Simulation summary

formula; space group; case; method; remark; result; experiment
LaTaAs2; R-3m; -; GGA-PBEsol; -; θD^el 294.8 K; -
Ta₂W₄Nb intermetallic; No. 166; -; GGA-PBEsol; without LO-TO splitting; highest-frequency Γ mode without LO–TO splitting 245 1/cm; -
V₂Mo intermetallic; No. 139; -; HSE; doubtful: it includes the strain energy of another functional's geometry; formation enthalpy -0.09 eV atom⁻¹; -
rubidium magnesium phosphide RbMgP; No. 129; -; r²SCAN; -; directional harmonic mean hole mass ⟨1/mh*⟩⁻¹ 0.766 m_0; -
Ba₃As₂O₈; No. 166; on the lattice of Ba3Ta2O8; HSE06+BSE; -; "ground-state direct-exciton binding energy 1.047 eV; refractive index at 589 nm including excitonic effects 1.882"; -
indium nitride; No. 216; -; HSE; -; calculated energy gap 0.48 eV; band gap = 0.61 eV (zincblende, direct)
Ru₂CuAl intermetallic; No. 123; -; LAK; -; volume per atom 13.3 Å3/atom; -
CuAl2-type Ta₂Ni; -; +3% biaxial strain in the (001) plane; EAM (force field); -; lowest ω_opt(Γ) (< 0 if imaginary) 79.69 1/cm; -
Ba2MnTeO6; Fm-3m; -; HSE; not the ground state; volume per atom 13.9 Å3/atom; volume = 13.84 Å³/atom (100 K, diffraction)
lithium scandium niobium oxide LiSc₂NbO₆; No. 146; -; optB86b-vdW; -; effective mass of electrons 2.48 m_0; -
PbCd2ZnSe4; Pm; -; BEEF-vdW; -; volume per atom 30.7 Å3/atom; -
Au2AgAl; Immm; -; BEEF-vdW; doubtful: it relaxed to a cell whose proportions differ from the given one's by over 8%; formation enthalpy -0.15 eV atom⁻¹; -